Cs2CdI4 in P21/m, Ga substituting for Cd, 1 in 4 by DFT-PBEsol => net spin magnetisation per cell 1 Bohr magnetons, maximum spin magnetic moment on a single atom 0.273 Bohr magnetons
TiWO4 in P21212, (010) facet, film 9.9 angstroms in thickness by hybrid DFT (HSE06) => IP 5.64 eV
GaAl3As2P2 in Pm by DFT-PBEsol => θD^el 421.7 K
CrTi2Te4, (110) film, about 7 Å thick (on the ordered crystal's own axes), with Se for the outermost Te by DFT (r2SCAN) => electronic DOS in a window of about ±0.2 eV centered on the Fermi energy 0.272 states/eV per atom, spin polarization around the Fermi energy 99.98 %, maximum spin magnetic moment on a single atom 3.742 Bohr magnetons
CaSe in P63/mmc by hybrid DFT (HSE06) => cell volume per atom 26.6 A^3/atom
Ga3VHf4 in I4/mcm, (101) facet, film 11.6 angstroms in thickness by DFT (r2SCAN) => surface energy γ 2.02 J m⁻²
Co3NiMn4 in Im-3m by revTPSS => electronic DOS in a window of about ±0.4 eV centered on the Fermi energy 0.702 states/eV per atom, spin polarization around the Fermi energy 67.76 %, maximum spin magnetic moment on a single atom 3.144 Bohr magnetons
WSTe, S_W⁰ (6-fold site) in a sheet, 36-atom simulation cell by HISS+SOC => electron affinity χ 4.19 eV
tetragonal PtS, Pt_i⁰, 32-atom supercell at +1.5% (001) epitaxial strain by GFN1-xTB (tight binding) => theoretical E_LUMO − E_HOMO 0.000 eV
Chevrel-phase Mo3S4 by DFT (r2SCAN) => lattice parameter a 9.239 Å, unit cell dimension c 10.98 Å [measured: a = 9.2, c = 10.88 Å (diffraction)]
CaRh3Ga2 in P6/mmm, neutral H interstitial, 36-atom cell, from the pure elements by DFT-PBEsol => formation energy -0.65 eV
HfGa2MgO6 in R3, Cu_i⁰, relative to the pure elements, supercell of 40 atoms by DFT-PBEsol => formation energy 4.88 eV
MoV2O6 in P42/mnm, (001) facet, film 16.5 angstroms in thickness by hybrid DFT (HSE06) (remark: doubtful: it includes the strain energy of another functional's geometry) => surface energy γ -1.37 J m⁻²
V2Nb4CN5 in P3m1, P_N (site 4 of 5), 1 out of 20 by hybrid DFT (HSE06) => electronic DOS in a window of about ±0.4 eV centered on the Fermi energy 0.247 states/eV per atom
Sr2TeH2 in I4/mmm, (100) facet, film 6.2 angstroms in thickness by DFT-PBEsol => WF 3.21 eV
Ru6MoW in P-3m1, (10-11) facet, film 8.3 angstroms in thickness by HSEsol => electronic DOS in a window of about ±0.2 eV centered on the Fermi energy 0.698 states/eV per atom
Al5CoCr in P4/mmm by PBEsol+SOC => electronic DOS in a window of about ±0.4 eV centered on the Fermi energy 0.477 states/eV per atom, maximum spin magnetic moment on a single atom 2.380 Bohr magnetons, maximum on-site orbital magnetic moment (absolute value) 0.010 Bohr magnetons
LaIrZn in P-62m by WC => theoretical bandgap energy 0.00 eV
Al2Zr3O in P4132 by SevenNet-0 (machine-learned potential) => wavenumber of the lowest-lying optical phonon at the Brillouin zone centre (negative if imaginary) 56.71 1/cm
Bi4AuPd in P21/c, (010) facet, film 10.2 angstroms in thickness by vdW-DF2 => WF 4.37 eV
InCu2Pt3 in C2/m by hybrid DFT (HSE06) => electronic DOS in a window of about ±0.4 eV centered on the Fermi energy 0.263 states/eV per atom
SrPd2Au4 in I4/mmm, neutral Pd vacancy, 28-atom cell by vdW-DF3-opt1 => electronic DOS in a window of about ±0.4 eV centered on the Fermi energy 0.350 states/eV per atom
CuSr2 in C2/m, (010) facet, film 8.6 angstroms in thickness by DFT (r2SCAN) => electronic DOS in a window of about ±0.2 eV centered on the Fermi energy 0.931 states/eV per atom
Al2WTi4C3 in R3m, Al_W⁰, 40-atom simulation cell by HSE12s => electronic DOS in a window of about ±0.4 eV centered on the Fermi energy 0.273 states/eV per atom
SnIrSc in P4/nmm, Ti_Sc, 1 out of 8 by HSEsol (remark: doubtful: the average over energy may be far from the value at the Fermi level itself, and can even change the other way) => electronic DOS in a window of about ±0.4 eV centered on the Fermi energy 0.248 states/eV per atom
Ta3W2Mo2P7 in P3m1, Mn substituting for W (site 1 of 2), 1 in 6 by hybrid DFT (HSE06) => electronic DOS in a window of about ±0.4 eV centered on the Fermi energy 0.272 states/eV per atom
Ga2In2La3 in C2/m by DFT (r2SCAN) => lattice parameter a 12.11 Å, unit-cell edge length b 4.240 Å, unit cell dimension c 8.661 Å, mass density 6.453 g/cm3, average nearest-neighbor distance 2.888 Å, β (conventional cell) 114.6 degrees
Zn2CuP2O8 in P-1, Hg_Zn, 1 out of 4 by DFT-PBEsol => net spin magnetisation per cell 2 Bohr magnetons, maximum spin magnetic moment on a single atom 0.624 Bohr magnetons
Au4ScCa3 in P4/mmm, Zn_Au (14-fold site), 1 out of 16 by DFT (r2SCAN) => avg. dopant–NN distance (14 neighbors) 3.318 Å, change in average atomic volume 0.126 %
Cs2Li4AsSb in Pmm2, neutral Sb vacancy, 32-atom cell, from the pure elements by DFT-PBEsol => formation energy 3.50 eV
W2BaO6 in C2/m by DFT (r2SCAN) => E_form -2.56 eV/atom
AgCr2S4 in I41/amd, S_Cr⁰, 28-atom simulation cell by DFT (r2SCAN) => mean outward relaxation of the nearest neighbours around the defect -0.005 Å, largest atomic shift in the host crystal 0.029 Å